Compound & Space group & System & Functional & Remark & V/N [Å³ per atom] & expt. \\
\hline
InAlAsSb & P3m1, No. 156 & - & PBEsol & - & 28.6 & - \\
Fe$_2$OSe & Cmmm, No. 65 & - & PET-OMat-S (machine-learned potential) & - & 15.8 & - \\
GeSi7 & Cm & - & PBEsol & - & 20.4 & - \\
Ge$_3$Si & P-4m2, No. 115 & -3% biaxial strain parallel to (100) & PBEsol & - & 21.2 & - \\
CoSn & Pm-3m & - & r2SCAN & - & 15.4 & - \\
GaB2AsSb2 & P3m1 & - & PBE & - & 20.3 & - \\
Sr3NBi & Pm-3m & - & CHGNet 0.3.0 (machine-learned potential) & - & 29.0 & - \\
LuNi2B2C & I4/mmm & +1.2% biaxial strain in the (110) plane & PBEsol & - & 10.5 & - \\
TiV2NbS8 & Cmm2 & - & PBE & - & 18.8 & - \\
hexagonal lanthanum oxide & P-3m1, No. 164 & +3% biaxial strain parallel to (0001) & revPBE & - & 17.4 & unstrained La2O3 (Ia-3): volume 18.62 Å³/atom (diffraction) \\
Ba2ZrTaO6 & P4/mmm & -2% uniaxial strain along [100] & PBE & - & 14.4 & - \\
BaLa$_2$TiO$_6$ & R32, No. 155 & under an applied pressure of 8 GPa & PW91 & - & 16.5 & - \\
GeMgSeTe & P4/mmm & - & PBE & - & 24.5 & - \\
In$_2$CuSn & P-3m1, No. 164 & - & SevenNet-0 (machine-learned potential) & doubtful: it relaxed to a cell whose proportions differ from the given one's by over 8% & 23.4 & - \\
Au$_2$P$_3$ & C2/m, No. 12 & +3% [001] uniaxial strain & PET-OMat-S (machine-learned potential) & - & 19.6 & unstrained Au2P3 (C2/m): volume 18.77 Å³/atom (diffraction) \\
Sn$_3$Si$_5$ & P-43m, No. 215 & -1.2% [111] uniaxial strain & PBEsol & - & 24.8 & - \\
LiAlPBr & R3m, No. 160 & - & LDA & - & 22.6 & - \\
TiTa$_2$IrCo$_8$ & Cm, No. 8 & -2% biaxial strain parallel to (001) & PET-OMat-S (machine-learned potential) & - & 11.9 & - \\
Zn$_6$SeS$_2$Te$_3$ & P31m, No. 157 & - & PBEsol & - & 24.0 & - \\
Co3Ni2Si10 & Immm & -1% biaxial strain in the (100) plane & PBE & - & 12.8 & - \\
HfZr$_2$N$_3$ & P2$_1$/m, No. 11 & +1% [100] uniaxial strain & PBE & - & 12.0 & - \\
rutile hafnium oxide & - & - & SevenNet-l3i5 (machine-learned potential) & - & 12.7 & HfO2 (P21/c): volume 11.53 Å³/atom (diffraction) \\
simple cubic antimony & - & under an applied pressure of 6 GPa & PET-OMat-S (machine-learned potential) & - & 27.5 & Sb (Pm-3m) at ambient pressure: volume 31.55 Å³/atom (diffraction) \\
WPt & P4/mmm, No. 123 & -4.5% [110] uniaxial strain & r2SCAN & - & 15.2 & - \\